Computed values

## Ta6NbWC4N4 (Fmm2), +1% uniaxial strain along [010]
DFT-PBEsol results
average volume per atom: 11 Å^3/atom

## CuPdSc<sub>2</sub> (Fm-3m, cubic)
DFT-PBEsol results
average volume per atom: 17 Å^3/atom

## ordered Zr<sub>0.5</sub>Ti<sub>0.5</sub>S<sub>1.75</sub>Se<sub>0.25</sub> (Cm, monoclinic), P = 4 GPa
DFT-r2SCAN results
average volume per atom: 21 Å^3/atom

## ScRu2 (Fd-3m)
DFT (LDA) results
average volume per atom: 16 Å^3/atom

## BiGeLiS<sub>3</sub> (P3m1, trigonal)
DFT-HSE06 results
average volume per atom: 21 Å^3/atom

## Ba<sub>2</sub>N<sub>4</sub>Sc (I4/mmm, tetragonal)
DFT-PBEsol results
average volume per atom: 17 Å^3/atom

## Ni2AuAgPb4 (P2/m)
WC results
average volume per atom: 21 Å^3/atom

## BiIn<sub>2</sub>PbZr<sub>12</sub> (Fm-3, cubic)
DFT-r2SCAN results
average volume per atom: 23 Å^3/atom

## V2WSi6 (C222), -1% uniaxial strain along [001]
r2SCAN+SOC results
average volume per atom: 13 Å^3/atom

## Ga<sub>6</sub>PtSr (P4/mmm, tetragonal)
MACE-MPA-0 (machine-learned potential) results
average volume per atom: 20 Å^3/atom

## Au<sub>2</sub>I<sub>4</sub>RbTl (I222, orthorhombic)
DFT-HSE06 results
average volume per atom: 44 Å^3/atom

## Cd<sub>3</sub>Hg<sub>2</sub>O<sub>6</sub>Zn (C2/m, monoclinic), 33% unlike-species pairs, C2/m ordering
DFT-PBEsol results
average volume per atom: 14 Å^3/atom

## PdSiZr (Pnma, orthorhombic), P = 4 GPa
HISS results
average volume per atom: 16 Å^3/atom

## tellurite (O<sub>2</sub>Te)
HSE06+D3 results
average volume per atom: 16 Å^3/atom
measured: volume = 15.36 Å³/atom (diffraction)

## ordered LiAuSe<sub>0.5</sub>S<sub>0.5</sub> (C2/m, monoclinic), -0.5% isotropic strain within the (010) plane
PET-MAD-S 1.6 (machine-learned potential) results
average volume per atom: 23 Å^3/atom

## Eu2AuZn2Sb3 (P63/mmc), at 0.5 GPa
CHGNet 0.3.0 (machine-learned potential) results
average volume per atom: 26 Å^3/atom

## CHP<sub>5</sub>O<sub>3</sub> (Cc, monoclinic)
r2SCAN+D3(BJ) results
average volume per atom: 14 Å^3/atom

## Pt<sub>3</sub>SSe<sub>5</sub> (P31m, trigonal), +1% [11-20] uniaxial strain
HSE06+D3(BJ) results
remark: doubtful: it relaxed to a cell whose proportions differ from the given one's by over 8%
average volume per atom: 19 Å^3/atom

## Sr4CaZn (P4/mmm)
DFT-HSE06 results
average volume per atom: 46 Å^3/atom

## MoCl6 (P-31m)
rev-vdW-DF2 results
average volume per atom: 24 Å^3/atom

## Ba<sub>2</sub>SnTe<sub>3</sub> (C2/c, monoclinic), P = 4.5 GPa
DFT-PBEsol results
average volume per atom: 35 Å^3/atom

## ordered Cd<sub>0.6</sub>Zn<sub>0.4</sub>Se<sub>0.6</sub>Te<sub>0.4</sub> (R3m, rhombohedral), P = 4 GPa
SevenNet-0 (machine-learned potential) results
average volume per atom: 22 Å^3/atom

## Cl<sub>6</sub>In<sub>2</sub>Ti (P-3m1, trigonal)
r2SCAN+rVV10 results
average volume per atom: 25 Å^3/atom

## HgPb<sub>4</sub>S<sub>4</sub>Te (I4/m, tetragonal)
DFT-PBEsol results
average volume per atom: 26 Å^3/atom

## CoTa (Pmma, orthorhombic)
SevenNet-l3i5 (machine-learned potential) results
average volume per atom: 14 Å^3/atom

## LaNO<sub>2</sub>Zr (I2<sub>1</sub>2<sub>1</sub>2<sub>1</sub>, orthorhombic)
rev-vdW-DF2 results
average volume per atom: 14 Å^3/atom

## Co<sub>7</sub>W (Fm-3m, cubic)
MACE-MPA-0 (machine-learned potential) results
average volume per atom: 11 Å^3/atom

## M-type LuTaO4 (C2/c), -1% biaxial strain in the (100) plane
DFT-PBEsol results
average volume per atom: 12 Å^3/atom
measured: unstrained LuTaO4 (P2/c): volume = 11.92 Å³/atom (diffraction)

## Na2Cu2CrTe4 (C2/m)
DFT-PBEsol results
average volume per atom: 24 Å^3/atom

## Ga<sub>5</sub>Ir<sub>2</sub> (C2/c, monoclinic), -1% [010] uniaxial strain
HSE03 results
average volume per atom: 16 Å^3/atom

## ordered Mg<sub>0.25</sub>Cd<sub>0.75</sub>Se<sub>0.5</sub>Te<sub>0.5</sub> (P3m1, trigonal)
DFT-r2SCAN results
average volume per atom: 32 Å^3/atom

## Ga<sub>2</sub>GeTe (Pmn2<sub>1</sub>, orthorhombic)
DFT-PBEsol results
average volume per atom: 27 Å^3/atom